hafnium(IV) silicate (#65), shear strain of +1.5% between the [010] and [100] directions
functional: PBE
reciprocal of the direction-averaged inverse hole effective mass: 1.759 m_0
strain energy: 0.571 meV atom⁻¹
σ_shear: 1.024 GPa

Heusler TaRu₂Al (#225)
functional: PW91
remark: doubtful
mean density of states in a window of roughly ±0.2 eV centred on E_F: 0.031 states/eV per atom

B2 NiMn (#221)
functional: r2SCAN
magnetization M: 2.40 Bohr magnetons per atom

CSi₁₁ (#8)
functional: RPBE
theoretical energy gap: 0.00 eV

CrNiSe₂ (#164), under 2.5 GPa pressure
functional: PBEsol
atomic volume: 15.2 A^3/atom

Cs₂MnNiI₆ (#164), uniaxially strained by -2.4% along [11̄00]
functional: PBE
atomic volume: 40.3 A^3/atom

Al₂PAs (#160), under 1.5 GPa pressure
functional: WC
theoretical energy gap: 1.22 eV

anatase TiO2 (I41/amd), +2% uniaxial strain along [001]
functional: LDA
atomic volume: 11.2 A^3/atom
experiment: unstrained TiO2 (I41/amd): volume 11.35 Å³/atom (298 K, diffraction)

L12 Pt3In (Pm-3m)
functional: PBE
formation energy: -0.34 eV atom⁻¹

BaPbO3 (Imma), -0.5% uniaxial strain along [100]
functional: PBE
remark: doubtful: the gap is so narrow that the bands may be inverted
reciprocal of the direction-averaged inverse hole effective mass: 1.713 m_0

PdNiSn₂ (#26)
functional: PBE
remark: without LO-TO splitting
highest Γ-point phonon frequency: 200 cm-1

Ti₆TaVC₄ (#8)
functional: PBE
formation energy: -0.65 eV atom⁻¹

HfTaSi2 (Pmm2), at 2.5 GPa
functional: r2SCAN
cell length a: 4.679 Å
b-axis length: 7.524 Å
lattice constant c: 7.359 Å
volumetric mass density: 10.66 g/cm^3
mean nearest-neighbour distance: 2.607 Å
mean distance between the Hf site and its first-shell neighbors: 2.892 Å

InTe, sheet
functional: HSE06
CBM depth below vacuum: 3.78 eV

indium(II) sulfide, 2D form
functional: PBEsol
CBM depth below vacuum: 4.49 eV

Pb₂TiReO₆ (#225)
functional: MACE-MPA-0 (machine-learned potential)
lowest optical phonon frequency at Γ (imaginary shown as negative): -93.66 cm-1